Calculated properties

When GaAl2Sb2As (I-4m2) is calculated with RPBE, the calculated direct band gap is 0.526 eV. We ran GGA-PBEsol on tetragonal ZrVC<sub>2</sub> (P4/mmm) (remark: without LO-TO splitting) and found that its maximum zone-center phonon frequency (no LO-TO splitting) is 736 cm⁻¹. When AuIn2 (Fm-3m) at ambient pressure is measured, the volume is 22.91 Å³/atom (diffraction). When blue gold (AuIn<sub>2</sub>) (under 4 GPa) is calculated with GGA-PBEsol, the volume is 22.1 Å³/atom. When tetragonal BAsO<sub>4</sub> (I-4) (in the unit cell of BPO<sub>4</sub>) is calculated with PBE+D3(BJ) (remark: doubtful), the hole effective mass m<sub>h</sub>* harmonically averaged over directions is 2.322 m_e.